DFT results

crystal & functional & volume [A^3/atom] & measured \\
\hline
beta-TeO₃ & GGA-PBEsol & 11.5 & volume = 11.27 Å³/atom (diffraction) \\